| compound | space group | system | functional | volume [Å³ per atom] | experimental value |
|---|---|---|---|---|---|
| Sc<sub>5</sub>HfTi<sub>2</sub>N<sub>8</sub> | P2/m | - | DFT-r2SCAN | 10.8 | - |
| (SF<sub>3</sub>)(BF<sub>4</sub>) | P2<sub>1</sub>3 | - | r2SCAN+rVV10 | 18.6 | (SF3)(BF4) (Pnma): volume = 13.77 Å³/atom (diffraction) |
| MoS<sub>2</sub> | P-6m2 | - | HSE06+D3 | 18.3 | MoS2 (R3m): volume = 17.61 Å³/atom (diffraction) |
| Nb<sub>13</sub>Ge<sub>3</sub> | Fm-3 | - | DFT-r2SCAN | 17.3 | - |
| LaBN<sub>2</sub> | Cmc2<sub>1</sub> | - | r2SCAN+rVV10 | 13.3 | LaBN2 (P-1): volume = 12.64 Å³/atom (diffraction) |
| MgIrIn | P4<sub>2</sub>/mnm | - | DFT-r2SCAN | 20.6 | - |
| P<sub>2</sub>S<sub>3</sub> | P2/c | - | r2SCAN+rVV10 | 23.0 | - |
| Li3MgGeP3 | C2221 | no spin | DFT-r2SCAN | 18.4 | - |